DFT results

formula & symmetry & system & theory & remark & result & expt. \\
\hline
Hf4ZrSe10 & - & sheet & HSEsol & - & calculated electronic band gap 1.27 eV & - \\
rocksalt OZn & - & - & DFT-PBE & - & direction-averaged optical dielectric constant 5.534; long-wavelength refractive index n_∞ averaged over polarisation directions 2.353; birefringence (n_e − n_o) 0.000 & OZn (P63mc): electronic permittivity = 3.72; OZn (hexagonal, P63mc): size of the birefringence = 0.016 (at 589 nm); OZn (zincite, P63mc): refractive index = 2.013 (at 589 nm) \\
tetragonal CoFePt2 & P4/mmm & - & DFT (LDA) & doubtful: it includes the strain energy of another functional's geometry & formation energy from the elements -0.13 eV/atom & - \\
Zn5S3Se2 & R3m & -2% uniaxial strain along [1-100] & DFT-PBEsol & - & calculated electronic band gap 1.08 eV & - \\
Ba4CrW2O12 & R-3m & - & DFT-r2SCAN & - & maximum atom-resolved spin moment 2.190 μ_B & - \\
monoclinic Ir2PtRuSi4 & Pm & - & rSCAN & doubtful: it includes the strain energy of another functional's geometry & formation energy from the elements -0.70 eV/atom & - \\
α-NaAlO2 & R-3m & - & DFT-PBE & without LO-TO splitting & highest phonon wavenumber at q = 0 (without LO–TO splitting) 651 cm-1 & - \\
trigonal AuIn4Pd3 & P3m1 & - & DFT-PBEsol & - & D(E) averaged from about 0.2 eV below to about 0.2 eV above E_F 0.415 states/eV per atom & - \\
tetragonal FeGa2Te4 & P-42m & - & DFT-PBEsol & not the ground state & formation energy from the elements -0.11 eV/atom & - \\
fcc Cu & - & - & DFT-PBEsol & - & volume per atom 11.4 Å3/atom & volume = 11.50 Å³/atom (diffraction) \\
trigonal ordered In0.75Al0.25P & P3m1 & - & DFT (LDA) & - & volume per atom 23.6 Å3/atom & - \\
monoclinic AsAu2BiO8 & C2 & +1% uniaxial strain along [100] & DFT-PBE & - & lattice parameter a 8.551 angstrom; lattice parameter b 7.207 angstrom; lattice parameter c 6.736 angstrom; density ρ 6.467 g/cc; ⟨d_NN⟩ 1.921 angstrom; shortest center-to-vertex distance in the As coordination polyhedron 1.787 angstrom & - \\